B3LYP predicts that Te2Se in #186 (relaxed from P63mc) has a calculated VBM–CBM gap of 1.26 eV.
EV93 predicts that Mn2NiMoO6 in #146 (remark: doubtful) has a calculated VBM–CBM gap of 0.00 eV.
AM05 gives RuIr3Co4 in C2/m (spins parallel) a calculated VBM–CBM gap of 0.00 eV.
HSE06 predicts that Ca6IrO in #162 has a calculated VBM–CBM gap of 0.00 eV.
DD-RSH-CAM gives pyrochlore Pb2Ta2O7 in Fd-3m a calculated VBM–CBM gap of 2.70 eV.
HSE06+D3 predicts that C2H6Zn in #14 (under 1 GPa pressure) has a calculated VBM–CBM gap of 5.48 eV.
PBE0 gives CaSiF6 in R-3 (-1% uniaxial strain along [0001]) a calculated VBM–CBM gap of 10.52 eV.
HSE06 gives In2GaP2As in #71 (under 10 GPa pressure) a calculated VBM–CBM gap of 0.00 eV.
LDA predicts that Bi2O2Te in #139 (shear strain of +4.5% between the [100] and [001] directions) has a calculated VBM–CBM gap of 0.00 eV.
HSE06@PBE predicts that InAlS3 in #161 (+1% isotropic strain within the (0001) plane) has a calculated VBM–CBM gap of 2.51 eV.
r²SCAN+SOC gives SrCa3Ir2Ag2N2 in Pmna a calculated VBM–CBM gap of 0.00 eV.
HSE06 predicts that W3Mo4 in #139 has a calculated VBM–CBM gap of 0.00 eV.
HSE06 gives TiSnS2Se2 in #12 a calculated VBM–CBM gap of 0.00 eV.
DD-r²SCANH gives H2TeNF5 in #4 (under 1.5 GPa pressure) a calculated VBM–CBM gap of 6.65 eV.
Experiment gives unstrained ZnSe (F-43m) a band gap of 2.58 eV (298 K, direct). HISS gives ZnSe in #186 (-1.6% uniaxial deformation along [11-20]) a calculated VBM–CBM gap of 2.91 eV.
TPSSh predicts that Cd6Zn2Se5Te3 in P3m1 (+2.25% shear strain between [0001] and [1-100]) has a calculated VBM–CBM gap of 0.82 eV.
HSE06+D3 predicts that AgCN in #160 has a calculated VBM–CBM gap of 4.68 eV.
In experiments on unstrained MnSi (P213), the band gap is 0 eV (a metal, no gap). PBEsol predicts that B20 MnSi in #198 (-1% isotropic strain within the (110) plane) has a calculated VBM–CBM gap of 0.00 eV.
HSE06 gives VNi2Si3 in #72 a calculated VBM–CBM gap of 0.00 eV.
In experiments on LaGaO3 (Pnma), the band gap is 4.4 eV. r²SCAN gives rhombohedral LaGaO3 a calculated VBM–CBM gap of 4.39 eV.
DD-RSH-CAM gives C6H2F4O2 in #14 (+2% isotropic strain within the (010) plane) a calculated VBM–CBM gap of 6.61 eV.
GW (G0W0 from r²SCAN) predicts that CsAgO2 in #47 has a calculated VBM–CBM gap of 2.35 eV.
HSE06 gives Mg3TeSe2 in #71 (+2% isotropic strain within the (010) plane) a calculated VBM–CBM gap of 1.45 eV.
PBEsol gives Hf3Si2GeN8 in #8 (under 10 GPa pressure) a calculated VBM–CBM gap of 0.60 eV.
PBEsol gives Ta4RhFe3 in #123 a calculated VBM–CBM gap of 0.00 eV.
HSE06 predicts that BeCuGaSe3 in #9 (+0.5% isotropic strain within the (001) plane) has a calculated VBM–CBM gap of 2.11 eV.
r²SCAN gives Fe5Si in #189 (under biaxial strain of +1% in the (0001) plane, other dimensions fixed) a calculated VBM–CBM gap of 0.00 eV.
GW (G0W0 from PBEsol) predicts that InF3 in R-3c (on the lattice of IrF3) has a calculated VBM–CBM gap of 7.68 eV.
BEEF-vdW predicts that Fe6IrPdAl8 in #139 has a calculated VBM–CBM gap of 0.00 eV.
In the lab, RuGe (P213) shows a band gap of 0.15 eV (B20 cubic, ceramic, electrical resistivity). LDA predicts that B20 RuGe in P213 (remark: doubtful: the gap is so narrow that the bands may be crossed or inverted) has a calculated VBM–CBM gap of 0.13 eV.
LDA gives C4H6O in #15 a calculated VBM–CBM gap of 3.12 eV.
PBE0 gives LiNaBi2Te4 in P2/m a calculated VBM–CBM gap of 2.19 eV.